Simulation summary

We ran PBE+U+D3(BJ) on CuSnF6 in R-3 and found that its net moment is 0.1 μB/atom.
We ran GGA-PBEsol on chalcopyrite MgSiP2 in I-42d (+0.8% uniaxial strain along [001]) and found that its lowest optical phonon at the zone centre (negative if imaginary) is 113.9 cm⁻¹.
When CoInCu in P3m1 is calculated with GGA-PBEsol, the density of states within about 0.4 eV of the Fermi level is 0.976 states/eV per atom and the largest spin moment on one atom is 1.350 μB.
We ran PET-OMAD-S (machine-learned potential) on Zr4Al2CN in P-3m1 (remark: without LO-TO splitting) and found that its top optical phonon is 587 cm-1.
When NaLiTa2O6 in Amm2 is calculated with PBE0@PBE, the calculated smallest direct gap is 5.364 eV.
When La6Rh4Co13 in Im-3m is calculated with GGA-PBE, the largest spin moment on one atom is 1.470 μB.
We ran GGA-PBEsol on Ruddlesden-Popper Sr2TiO4 and found that its density is 5.069 g/cm³, its mean distance to the nearest neighbour is 2.100 Å, its lattice constant a is 3.876 Å, its lattice constant c is 12.52 Å and its mean distance from the Ti site to its 6 nearest neighbours is 1.953 Å. Measurements on Sr2TiO4 (I4/mmm) find a density of 4.7 g/cm³ and a = 3.879, c = 12.593 Å (tetragonal layered perovskite, powder, from SrCO3 + TiO2, annealed 1100 C, X-ray diffraction).
We ran SevenNet-0 (machine-learned potential) on ordered In0.25Al0.75P0.5As0.5 in Pm (+2.4% (001) biaxial strain, out-of-plane dimension fixed) and found that its energy relative to the unstrained cell is 13.40 meV/atom and its mean in-plane stress, positive in tension is 3.623 GPa.
When Sr2ZrSnO6 in I4/m (under biaxial strain of +0.75% in the (001) plane) is calculated with r²SCAN, the energy relative to the unstrained cell is 1.221 meV/atom and the mean in-plane stress, positive in tension is 2.168 GPa.
We ran GGA-PBE on hcp Sn in P63/mmc and found that its volume is 28 Å³/atom. As measured, Sn (I41/amd) has a volume of 27.06 Å³/atom (298 K, diffraction).
We ran SCAN on CuSn2 in Amm2 (at 1.5 GPa) and found that its calculated band gap is 0.0 eV.
We ran GGA-PBEsol on CsLiZnF4 in P4/mmm (at 4 GPa) and found that its hole mass (harmonic mean over directions) is 1.453 m_e.
We ran GGA-PBE on NbTa2Ge2Si4 in C2 and found that its density of states within about 0.2 eV of the Fermi level is 0.365 states/eV per atom.
When InScNP in P3m1 (+2.25% biaxial strain in the (0001) plane, other dimensions held) is calculated with PET-OMAD-S (machine-learned potential), the lowest optical phonon at the zone centre (negative if imaginary) is 96.00 cm⁻¹.
When VNbN2 in P-6m2 is calculated with GGA-PBEsol, the volume is 10 Å³/atom.
We ran SevenNet-0 (machine-learned potential) on ordered Sn0.5Ge0.25Si0.25O2 in C2/m and found that its lowest optical phonon at the zone centre (negative if imaginary) is 117.1 cm⁻¹.
When ThVB4 in Cmmm is calculated with r2SCAN+rVV10 (remark: doubtful: it includes the strain energy of another functional's geometry), the energy of formation is -0.7 eV/atom.
When a sheet of ZnBi2Te4 is calculated with revPBE, the mean electron mass is 0.24 m_e.
We ran PW91 on defect chalcopyrite ZnGa2S4 in I-4 (remark: doubtful: it includes the strain energy of another functional's geometry) and found that its energy of formation is -0.8 eV/atom.
We ran revPBE on cubic PbVO3 in Pm-3m (remark: doubtful) and found that its largest spin moment on one atom is 0.660 μB.
When Hf2As2S in P-3m1 is calculated with GGA-PBE (remark: doubtful), the static permittivity is 90.
We ran GGA-PBE on Lu2Ge2O5 in P-3m1 (remark: doubtful: it includes the strain energy of another functional's geometry) and found that its energy of formation is -2.1 eV/atom.
When ordered GaP0.5As0.25Sb0.25 in Cm is calculated with GGA-PBE, the density is 4.703 g/cm³, the mean distance to the nearest neighbour is 2.435 Å, the lattice constant a is 13.48 Å, the lattice constant b is 4.062 Å, the lattice constant c is 7.037 Å and the β of the conventional cell is 100.0 °.
When NaI in Cmmm is calculated with r2SCAN+D4 (remark: doubtful: it relaxed to a cell whose proportions differ from the given one's by over 8%), the energy relative to the rocksalt structure is 125.5 meV/atom.
When CoB in Cmcm is calculated with GGA-PBEsol, the volume is 8 Å³/atom. When CoB (Pnma) is measured, the volume is 7.86 Å³/atom (diffraction).
When CoPdNi2 in Pmm2 is calculated with GGA-PBEsol, the lattice constant a is 2.561 Å, the lattice constant b is 4.093 Å, the lattice constant c is 4.429 Å, the density is 10.11 g/cm³, the mean distance to the nearest neighbour is 2.485 Å and the shortest distance from Ni to its first shell of neighbours is 2.464 Å.
When ZnGeN2 in R3m (at 10 GPa) is calculated with GGA-PBEsol, the lattice constant a is 3.126 Å, the lattice constant c is 15.48 Å, the density is 6.313 g/cm³, the mean distance to the nearest neighbour is 1.846 Å, the longest distance from N to its first shell of neighbours is 2.023 Å and the change in volume is -5.254 %.
We ran RPBE on Ag3CdNiSe4 in P-43m (opposite spins on successive (001) layers) and found that its net moment is 0.0 μB/atom.
When monoclinic HfO2 in P2_1/c is calculated with vdW-DF-cx, the hole mass (harmonic mean over directions) is 2.286 m_e.
We ran GGA-PBEsol on Ga3PSb2 in P3m1 (uniaxial [11-20] strain of +3%) and found that its volume is 26 Å³/atom.
When Nb3MoS8 in Cm (+2.4% (100) biaxial strain, out-of-plane dimension fixed) is calculated with LDA, the density of states within about 0.4 eV of the Fermi level is 0.536 states/eV per atom.
When a two-dimensional (2D) nanosheet of Bi2Sb4Se6Te3 (-2.4% in-plane biaxial strain) is calculated with PBE+D3(BJ), the ionization energy is 5.5 eV.